First-principles data

| Compound | Space group | Functional | Result | lab value |
|---|---|---|---|---|
| lithium gallium oxide | No. 33 | r2SCANh | volume per atom 10.6 Å³ per atom | volume 10.75 Å³/atom (diffraction) |
| rock-salt lithium hydride | - | vdW-DF3-opt2 | bulk modulus K 35 GPa | bulk modulus 32.35 GPa (298 K, adiabatic) |